{"compound": "LiCrO2", "space_group": "C2/c", "experimental value": "LiCrO2 (R-3m): volume 8.76 Å³/atom (diffraction)", "method": "a learned potential, on a structure that the potential relaxed and DFT didn't", "volume by a learned potential, on a structure that it relaxed and DFT didn't [Å³ per atom]": 8.43, "formation energy by a learned potential, on a structure that it relaxed and DFT didn't [eV per atom]": -2.348, "energy above rivals by a learned potential, on a structure that it relaxed and DFT didn't [meV per atom]": 48}
{"compound": "K2Nb3AsO11", "space_group": "P1", "method": "a learned potential, on a structure that the potential relaxed and DFT didn't", "volume by a learned potential, on a structure that it relaxed and DFT didn't [Å³ per atom]": 11.71, "formation energy by a learned potential, on a structure that it relaxed and DFT didn't [eV per atom]": -2.484, "energy above rivals by a learned potential, on a structure that it relaxed and DFT didn't [meV per atom]": 57}
{"compound": "hafnium(IV) nitride (Hf3N4)", "space_group": "C2/m", "experimental value": "Hf3N4 (I-43d): volume 10.75 Å³/atom (diffraction)", "method": "a learned potential, on a structure that the potential relaxed and DFT didn't", "volume by a learned potential, on a structure that it relaxed and DFT didn't [Å³ per atom]": 13.11, "formation energy by a learned potential, on a structure that it relaxed and DFT didn't [eV per atom]": -1.779, "energy above rivals by a learned potential, on a structure that it relaxed and DFT didn't [meV per atom]": 9}
{"compound": "CaHf2O5", "space_group": "P21/c", "method": "a learned potential, on a structure that the potential relaxed and DFT didn't", "volume by a learned potential, on a structure that it relaxed and DFT didn't [Å³ per atom]": 10.98, "formation energy by a learned potential, on a structure that it relaxed and DFT didn't [eV per atom]": -3.759, "energy above rivals by a learned potential, on a structure that it relaxed and DFT didn't [meV per atom]": 47}
{"compound": "Hf2Mn3Pd", "space_group": "P63/mmc", "method": "a learned potential, on a structure that the potential relaxed and DFT didn't", "volume by a learned potential, on a structure that it relaxed and DFT didn't [Å³ per atom]": 15.21, "formation energy by a learned potential, on a structure that it relaxed and DFT didn't [eV per atom]": -0.295, "energy above rivals by a learned potential, on a structure that it relaxed and DFT didn't [meV per atom]": 95}
{"compound": "IrO2H", "space_group": "P213", "method": "a learned potential, on a structure that the potential relaxed and DFT didn't", "volume by a learned potential, on a structure that it relaxed and DFT didn't [Å³ per atom]": 7.92, "formation energy by a learned potential, on a structure that it relaxed and DFT didn't [eV per atom]": -0.818, "energy above rivals by a learned potential, on a structure that it relaxed and DFT didn't [meV per atom]": 98}
{"compound": "Sc3B4C", "space_group": "Cmcm", "method": "a learned potential, on a structure that the potential relaxed and DFT didn't", "volume by a learned potential, on a structure that it relaxed and DFT didn't [Å³ per atom]": 10.17, "formation energy by a learned potential, on a structure that it relaxed and DFT didn't [eV per atom]": -0.742, "energy above rivals by a learned potential, on a structure that it relaxed and DFT didn't [meV per atom]": 79}
{"compound": "Li12Rh3Be4H11", "space_group": "I4mm", "method": "a learned potential, on a structure that the potential relaxed and DFT didn't", "volume by a learned potential, on a structure that it relaxed and DFT didn't [Å³ per atom]": 8.64, "formation energy by a learned potential, on a structure that it relaxed and DFT didn't [eV per atom]": -0.463, "energy above rivals by a learned potential, on a structure that it relaxed and DFT didn't [meV per atom]": 38}
{"compound": "Ta2Ir5Si", "space_group": "Cmcm", "method": "a learned potential, on a structure that the potential relaxed and DFT didn't", "volume by a learned potential, on a structure that it relaxed and DFT didn't [Å³ per atom]": 14.77, "formation energy by a learned potential, on a structure that it relaxed and DFT didn't [eV per atom]": -0.420, "energy above rivals by a learned potential, on a structure that it relaxed and DFT didn't [meV per atom]": 313}
{"compound": "sodium fluoroborate (NaBF4)", "space_group": "P4/nmm", "experimental value": "NaBF4 (Cmcm): volume 12.11 Å³/atom (diffraction), formation enthalpy -1843.5 kJ/mol, or -3.1844 eV/atom (298 K)", "method": "a learned potential, on a structure that the potential relaxed and DFT didn't", "volume by a learned potential, on a structure that it relaxed and DFT didn't [Å³ per atom]": 21.67, "formation energy by a learned potential, on a structure that it relaxed and DFT didn't [eV per atom]": -3.132, "energy above rivals by a learned potential, on a structure that it relaxed and DFT didn't [meV per atom]": 81}
{"compound": "Sr2TeO5", "space_group": "Pnnm", "method": "a learned potential, on a structure that the potential relaxed and DFT didn't", "volume by a learned potential, on a structure that it relaxed and DFT didn't [Å³ per atom]": 16.92, "formation energy by a learned potential, on a structure that it relaxed and DFT didn't [eV per atom]": -2.236, "energy above rivals by a learned potential, on a structure that it relaxed and DFT didn't [meV per atom]": 195}
{"compound": "lanthanum orthoantimonate (LaSbO4)", "space_group": "P21/c", "method": "a learned potential, on a structure that the potential relaxed and DFT didn't", "volume by a learned potential, on a structure that it relaxed and DFT didn't [Å³ per atom]": 14.44, "formation energy by a learned potential, on a structure that it relaxed and DFT didn't [eV per atom]": -2.680, "energy above rivals by a learned potential, on a structure that it relaxed and DFT didn't [meV per atom]": -45}